DFT results

We ran HISS on NaInGa2S4 (space group I4/m, No. 87) and found that its volume is 23.6 Å³ per atom.
We ran r2SCANh on CsAgTe (space group P63/mmc, No. 194) and found that its calculated smallest direct gap is 1.411 eV.
When BaIrH6 (space group R-3m) is calculated with hybrid DFT (HSE06), the density of states within about 0.2 eV of the Fermi level is 0.341 states/eV per atom, the spin polarisation near the Fermi level is -99.96 % and the largest spin moment on one atom is 0.558 μB.
We ran DFT (PBEsol) on LuAgO (space group P4/nmm, No. 129) and found that its density of states within about 0.2 eV of the Fermi level is 0.162 states/eV per atom, its shear modulus (Hill average) is 30.49 GPa, its Young's modulus (Hill average) is 81.44 GPa, its elastic constant C11 is 130.6 GPa, its elastic constant C12 is 84.72 GPa and its elastic constant C13 is 47.55 GPa.
When IrPt4 (space group I4/m, No. 87) is calculated with SCAN, the volume is 14.5 Å³ per atom.
When BaYSe2F (space group P4/mmm, No. 123) is calculated with r2SCAN+D3(BJ), the lowest optical phonon at the zone centre (negative if imaginary) is 46.25 cm⁻¹, the mean electronic relative permittivity is 5.056, the long-wavelength refractive index (mean over directions) is 2.249 and the birefringence (extraordinary less ordinary index) is -0.318.
We ran DFT (PBEsol) on Sc6Se5S (space group P-62m, No. 189) and found that its bulk modulus is 93 GPa.
When CoGa2Se4 (space group I-42m, No. 121) is calculated with PET-OMat-S+D3(BJ) (machine-learned potential), the volume is 23.3 Å³ per atom.
We ran hybrid DFT (HSE06) on Ag3Co3SeS5 (space group Cm, No. 8) and found that its formation energy is -0.42 eV per atom.
We ran PET-OMAD-S (machine-learned potential) on AlBNAs (space group R3m) and found that its elastic constant C44 is 64.11 GPa, its Poisson's ratio (Hill average) is 0.251, its longitudinal speed of sound in a polycrystal is 7.871 km/s, its transverse speed of sound in a polycrystal is 4.538 km/s and its elastic Debye temperature is 648.9 K.
When BaScAgTe3 (space group Cmcm, No. 63) is calculated with SG4, the formation energy is -1.14 eV per atom.
When Na2ZrF6 (space group P-31m) is calculated with vdW-DF3-opt2, the volume is 14.1 Å³ per atom. Measurements on Na2ZrF6 (P21/c) find a volume of 13.34 Å³/atom (diffraction).